Relaxed structures from a DFT study of interstitial Ag in MoS2 (P63/mmc)

They can include metastable forms and reference structures, such as a clean host or a free molecule. Learned potentials proposed many of the starting structures, and made any amorphous part.

A periodic cell (AgMo18S36, charge -1), relaxed in DD-RSH-CAM:
{"group": "P-1", "cell": {"a": 9.52, "b": 9.52, "c": 12.436, "alpha": 90.0, "beta": 90.0, "gamma": 120.0}, "sites": [["Ag", "1g", 0, 0.5, 0.5], ["Mo", "2i", 0.1024, 0.7203, 0.7612], ["Mo", "2i", 0.1099, 0.0545, 0.7585], ["Mo", "2i", 0.112, 0.3885, 0.7611], ["Mo", "2i", 0.2224, 0.9469, 0.2391], ["Mo", "2i", 0.224, 0.6112, 0.239], ["Mo", "2i", 0.2249, 0.2786, 0.2399], ["Mo", "2i", 0.4452, 0.3884, 0.7582], ["Mo", "2i", 0.4462, 0.0563, 0.7585], ["Mo", "2i", 0.4535, 0.7234, 0.7606], ["S", "2i", 0.1107, 0.0562, 0.1171], ["S", "2i", 0.1114, 0.7225, 0.1167], ["S", "2i", 0.1127, 0.0564, 0.3638], ["S", "2i", 0.1132, 0.7259, 0.3595], ["S", "2i", 0.1164, 0.3898, 0.1149], ["S", "2i", 0.1171, 0.3892, 0.3622], ["S", "2i", 0.2207, 0.2781, 0.6358], ["S", "2i", 0.2214, 0.9432, 0.6359], ["S", "2i", 0.2225, 0.2769, 0.8817], ["S", "2i", 0.2228, 0.9458, 0.8817], ["S", "2i", 0.2248, 0.615, 0.8817], ["S", "2i", 0.2265, 0.6159, 0.6411], ["S", "2i", 0.4427, 0.055, 0.3637], ["S", "2i", 0.4439, 0.7224, 0.3645], ["S", "2i", 0.4442, 0.0538, 0.117], ["S", "2i", 0.4444, 0.3901, 0.3655], ["S", "2i", 0.4445, 0.3914, 0.1161], ["S", "2i", 0.4463, 0.7234, 0.118]]}
